MACE-MPA-0+D3(BJ) (machine-learned potential) gives Sn3S4Se2 (P3m1) an elastic constant C44 of 9.77 GPa and a polycrystalline Poisson's ratio ν (Hill average) of 0.249.
In experiments on Co (Fm-3m), the volume is 11.13 Å³/atom (diffraction). EAM (force field) gives Co (Fm-3m) an atomic volume of 11.2 A^3/atom.